| compound | space group | system | lab value | method | remark | result |
|---|---|---|---|---|---|---|
| Hg2SSe | R-3m, no. 166 | - | - | PET-OMat-S (machine-learned potential) | - | elastic constant C44 21.56 GPa; Poisson's ratio (Hill average) 0.344; longitudinal speed of sound in a polycrystal 3.073 km/s; transverse speed of sound in a polycrystal 1.499 km/s; elastic Debye temperature 176.1 K |
| rock-salt InN | - | - | bulk modulus 163 GPa (rock-salt, high-pressure phase, zero-pressure value, energy-dispersive XRD) | LAK | - | bulk modulus 171 GPa |
| wurtzite AlSb | - | +1% biaxial strain in the (11-20) plane | - | GGA-PBE | - | lowest optical phonon at the zone centre (negative if imaginary) 48.63 cm⁻¹ |
| Zr3SiO8 | P-43m | +3.6% uniaxial strain along [110], other dimensions held | - | GLLB-SC | - | electron effective mass 2.60 electron masses |
| Nb4Mn5Ni3 | P-6m2 | - | - | GGA-PBE | - | largest spin moment on one atom 0.000 μB |
| antiperovskite AlSc3C | Pm-3m, no. 221 | - | - | r²SCAN | - | volume 18.3 Å³ per atom |
| GeSi3 | P-4m2, no. 115 | +2.4% biaxial strain in the (100) plane | Si0.75Ge0.25 (diamond-type random alloy, Fd-3m): highest zone-centre phonon 502 cm⁻¹ (film, 300 K, Raman scattering) | r²SCAN | without LO-TO splitting | highest zone-center phonon 481 cm⁻¹ |
| Cd4SSe2Te | Pm | +2% biaxial strain in the (001) plane | - | r²SCAN | - | lattice constant a 7.275 Å; lattice constant b 4.456 Å; lattice constant c 7.408 Å; density 5.305 g/cm³; mean distance to the nearest neighbour 2.640 Å; shortest distance from Se to its first shell of neighbours 2.638 Å |